Computed values

We ran DD-PBE0+SOC on BaHfP2O8 (C2/m) (-1.5% uniaxial strain along [001]) and found that its theoretical direct band gap is 8.743 eV.

Measurements on MoIr (Pmma) find a volume of 14.64 Å³/atom (diffraction). When MoIr (P4/mmm) is calculated with r2SCAN-L, the volume is 15 Å³ per atom.

We ran PBEsol on MoPtNi2 (I-4m2, #119) and found that its compression modulus is 276 GPa.

We ran PBEsol on TiNbVW (F-43m) (-1.5% biaxial strain in the (001) plane) and found that its near-Fermi-level density of states (DOS, window half-width ≈ 0.2 eV) is 1.591 states/eV per atom, its average Fermi velocity is 3.966 10⁵ m/s, its energy difference ΔE with respect to the unstrained lattice is 5.713 meV/atom and its average of the two in-plane principal stresses (tension taken as positive) is -4.166 GPa.

When Ru4Zn2SnGe (P4/mmm, #123) is calculated with vdW-DF3-opt1, the near-Fermi-level density of states (DOS, window half-width ≈ 0.2 eV) is 1.021 states/eV per atom.

We ran HSE06 on Sr2In2O5 (P4/mmm) and found that its theoretical band gap E_g is 1.6 eV.

When RhAu (I41/amd, #141) is calculated with HISS, the magnetic moment per atom is 0.7 μB per atom.

When ZnSc2O (R3m, #160) is calculated with r2SCAN, the lowest optical phonon frequency at Γ (imaginary shown as negative) is 115.4 cm-1.

When Rh4IrPtCu6 (Cm, #8) is calculated with r2SCAN+SOC, the ΔH_f is 0.1 eV atom⁻¹.

We ran HSE06+D3(BJ) on Nb4S3Se5 (P3m1) and found that its compression modulus is 61 GPa.

We ran HSE06 on YPb2SbO6 (C2/m, #12) (+1.5% [001]/[010] shear strain) (remark: without LO-TO splitting) and found that its top zone-centre optical mode is 750 cm-1.

When aluminium diboride (P6/mmm, #191) (+2.4% strain applied along the [11-20] axis) is calculated with SCAN, the near-Fermi-level density of states (DOS, window half-width ≈ 0.2 eV) is 0.124 states/eV per atom, the energy difference ΔE with respect to the unstrained lattice is 7.784 meV/atom and the uniaxial stress (tension positive) is 12.71 GPa.

When TaAu2 (P6/mmm, #191) is calculated with PBEsol+SOC, the ΔH_f is -0.1 eV atom⁻¹.

We ran EAM (force field) on WPt2 (Immm) and found that its lowest optical phonon frequency at Γ (imaginary shown as negative) is 64.55 cm-1.

When ordered In1.5Al0.5Se3 (R3, #146) is calculated with MACE-MPA-0 (machine-learned potential), the compression modulus is 58 GPa.

When LaNiZnGe (R3m, #160) is calculated with PET-OMat-S (machine-learned potential) (remark: without LO-TO splitting), the top zone-centre optical mode is 222 cm-1.